Computed values

- FeMnPt₆ (P4/mmm), (100) in-plane biaxial strain of -1.6%: PET-OMat-S (machine-learned potential) volume 14.8 Å³ per atom
- sapphire (Al₂O₃), pressure: 3 GPa: rigid-ion Morse (force field) volume 8.2 Å³ per atom [expt.: Al2O3 (R-3c) at ambient pressure: volume = 8.49 Å³/atom (diffraction)]
- O₅VW (I4mm): SevenNet-l3i5 (machine-learned potential) volume 17.6 Å³ per atom
- Mn (Im3̄m): DFT-PBEsol volume 10.5 Å³ per atom [expt.: Mn (I-43m): volume = 12.20 Å³/atom (diffraction)]
- Se₅Te (C2), (001) in-plane biaxial strain of -2.4%: PBE+D3(BJ) volume 24.6 Å³ per atom
- Ge₃Sn (Fm3̄m): PET-OMat-S (machine-learned potential) volume 21.7 Å³ per atom
- N₅Sc₃Y₂ (R3̄m): DFT-PBEsol volume 12.4 Å³ per atom
- TaVN2 (P4/mmm): revTPSS (remark: doubtful) volume 9.9 Å³ per atom